First-principles data

crystal; space group; case; method; remark; me* [m_0]; lab value
BN; F-43m; at 2 GPa; DFT-PBEsol; -; 0.38; -
cubic CdTe; -; at p = 4.5 GPa; DFT-r2SCAN; -; 0.10; CdTe (F-43m) at ambient pressure: electron mass 0.11 m_e (298 K)
Ge2STe; R3m; -; rev-vdW-DF2; -; 0.34; -
2H-SnS2; P-3m1, no. 164; (0001)-plane biaxial strain: -1%; PBE+D3(BJ); -; 0.38; -
SnSiO4; I-4; -; DFT (LDA); -; 0.56; -
GaBP2; P-4m2, no. 115; -; optB88-vdW; -; 0.26; -
GaAl2N3; I4/mmm; +3% uniaxial strain along [100], other dimensions held; revTPSS; doubtful; 0.35; -
wurtzite ZnS; -; -3% axial strain in the [0001] direction; DFT-r2SCAN; -; 0.20; unstrained ZnS (P63mc): electron mass 0.28 m_e (experimental value quoted from Madelung's 1992 compilation)
AlGa2PAs2; I-4m2, no. 119; -; PBE+D2; -; 0.09; -
AlGaN2; P3m1, no. 156; (11-20)-plane biaxial strain: +1%; DFT-r2SCAN; -; 0.24; -
InScN2; P4/mmm, no. 123; at p = 3 GPa; DFT (LDA); doubtful; 0.30; -
YScInN3; I4mm; -; DFT-r2SCAN; doubtful; 0.33; -